Simulation summary

La6Ge2N in P21/c
functional: r²SCAN
nearest neighbours (La–N): 2.57 Å
nearest neighbours (La–Ge): 3.09 Å

rhombohedral strontium nickel copper germanide (SrNiCuGe) in R3m, #160
functional: r²SCAN
shear modulus: 32.7 GPa
Young's modulus: 85.4 GPa
Poisson ratio: 0.31
density: 5.96 g/cm³
hydrostatic bulk modulus: 69.6 GPa
universal anisotropy index: 2.8

monoclinic Cu3Zn2Ga8 intermetallic in P2/m, #10
functional: r²SCAN
mean Bader basin volume (Cu): 13.3 Å³
mean Bader basin volume (Zn): 15.7 Å³
mean Bader basin volume (Ga): 17.1 Å³

NaMn2Cr3S8 in R3m
functional: r2SCAN shifted to the HSE06 gap
refractive index at long wavelengths: 2.96
electronic permittivity: 8.74
refractive index at 589 nm: 3.15
birefringence at long wavelengths: 0.156
birefringence at 589 nm: 0.119
onset of direct absorption at 1 per μm: 1.27 eV

orthorhombic cerium rhodium nitride (Ce2RhN3) in Immm, #71
functional: r²SCAN
volume: 13.9 Å³/atom

tetragonal barium ruthenium indium phosphide (BaRuInP) in P4/nmm, #129
functional: r2SCAN+rVV10
interband ε2 (3 eV): 7.1
interband ε2 (5 eV): 7.1

monoclinic TaPdPt4 intermetallic in C2/m, #12
functional: r²SCAN
resistivity times mean free path along worst axis: 15.7 ×10⁻¹⁶ Ω m²

rhombohedral potassium platinum selenide (KPt2Se3) in R-3m, #166
functional: r2SCAN+rVV10
elastic constant (C11): 89.2 GPa
elastic constant (C12): 32.6 GPa
elastic constant (C13): 19.7 GPa
elastic constant (C33): 34.9 GPa
elastic constant (C44): 11.0 GPa
elastic constant (C14): -2.0 GPa

monoclinic calcium manganese phosphide (Ca5MnP4) in Cm, #8
functional: r²SCAN
nearest neighbours (Mn–P): 2.50 Å
nearest neighbours (Ca–P): 2.77 Å

hexagonal Nb4GeC2P in P-6m2, #187
functional: r²SCAN
reflectance (450 nm): 49 %
reflectance (550 nm): 54 %
reflectance (633 nm): 53 %
reflectance (650 nm): 54 %

rhombohedral cesium sodium lithium phosphide (CsNaLiP) in R3m, #160
functional: HSE
calculated band gap: 0.73 eV

monoclinic cobalt ruthenium oxide (CoRuO4) in P2_1/c, #14
functional: r2SCAN+U
largest spin moment within a sphere: 2.83 μB
best other order less best altermagnet: -13 meV per magnetic atom

PdCrF6 in P-1
functional: r2SCAN+U
volume: 12.0 Å³/atom

monoclinic La3Y3Al22 intermetallic in Cm, #8
functional: r²SCAN
electrons per atom (filled shells, Al 3p): 2.1
band centre from the Fermi level (filled shells, Al 3p): -3.52 eV

orthorhombic TaMo7 intermetallic in Immm, #71
functional: r²SCAN
elastic constant (C11): 481 GPa
elastic constant (C12): 157 GPa
elastic constant (C13): 157 GPa
elastic constant (C22): 421 GPa
elastic constant (C23): 218 GPa
elastic constant (C33): 415 GPa

rhombohedral HfTi2Fe9 intermetallic in R-3m, #166
functional: r²SCAN
log moment slope with log volume: 0.92
hydrostatic bulk modulus: 159 GPa

cubic Ti2MoCo intermetallic in Fm-3m, #225
functional: r²SCAN
electrons per atom (filled shells, Ti 3d): 2.9
band centre from the Fermi level (filled shells, Ti 3d): -1.69 eV
electrons per atom (filled shells, Mo 4d): 5.7
band centre from the Fermi level (filled shells, Mo 4d): -1.64 eV
electrons per atom (filled shells, Co 3d): 7.9
band centre from the Fermi level (filled shells, Co 3d): -1.75 eV

tetragonal potassium nickel sulfide (KNi2S2) in I4/mmm, #139
functional: r²SCAN
wavelength (dip in reflectance): 400 nm
reflectance (dip in reflectance): 8 %

tetragonal strontium bismuth tantalum oxide (Sr2BiTaO6) in P4mm, #99
functional: r²SCAN
distance to the next valence band: 2.10 eV

tetragonal barium silver plutonium oxide (Ba2AgPuO6) in I4/m, #87
functional: r²SCAN
nearest neighbours (Pu–O): 2.00 Å
nearest neighbours (Ag–O): 2.36 Å
nearest neighbours (Ba–O): 2.76 Å

tetragonal ScTiGa2 intermetallic in P4/mmm, #123
functional: r²SCAN
unscreened plasma energy of free electrons: 4.17 eV
least unscreened plasma energy over polarisations: 2.67 eV
lowest plasmon: 14.72 eV
sunlight absorbed by an opaque piece: 46 %
daylight through a 10 nm film: 28 %
width of hyperbolic range: 0.00 eV

BiGaTeO6 in P312
functional: HSE
calculated least direct gap: 3.75 eV
calculated band gap with spin-orbit coupling: 2.98 eV
calculated least direct gap with spin-orbit coupling: 3.01 eV
measured: band gap = 3.49 eV (298 K, UV-vis diffuse reflectance)

Fe3CrSb2(PO4)6 in R3
functional: r2SCAN+U
other spins edge below the valence band top: 0.48 eV
other spins edge above the conduction band bottom: 0.03 eV

tetragonal EuBi(PO4)2 in I-4m2, #119
functional: r²SCAN
volume: 12.9 Å³/atom

trigonal potassium thallium tungsten fluoride (KTlWF6) in P-31c, #163
functional: r2SCAN+U
electron effective mass: 29.00 m_e

C18H28MnN6O2S2 in P-1
functional: r2SCAN+rVV10
electrons per atom (filled shells, N 2p): 3.4
band centre from the valence band top (filled shells, N 2p): -5.17 eV
electrons per atom (filled shells, H 1s): 0.6
band centre from the valence band top (filled shells, H 1s): -6.64 eV
electrons per atom (filled shells, Mn 3d): 5.2
band centre from the valence band top (filled shells, Mn 3d): -2.10 eV

orthorhombic Nb3Ni intermetallic in Cmmm, #65
functional: r²SCAN
bulk modulus: 186 GPa

trigonal rubidium cadmium nickel fluoride (Rb3CdNi2F9) in P-3m1, #164
functional: r2SCAN+U
volume: 14.6 Å³/atom

triclinic Er(IO3)3·2H2O in P-1, #2
functional: r2SCAN+rVV10
nearest neighbours (H–O): 0.97 Å
nearest neighbours (I–O): 1.79 Å
nearest neighbours (Er–O): 2.26 Å

triclinic lithium scandium titanium sulfide (Li3ScTi2S6) in P-1, #2
functional: r²SCAN
formation energy: -1.74 eV/atom

orthorhombic YRuGa intermetallic in Pnma, #62
functional: r²SCAN
permittivity at 633 nm (ε1): -1.9
permittivity at 633 nm (ε2): 20

β-NaTiO(PO4)
functional: r²SCAN
calculated least direct gap: 3.73 eV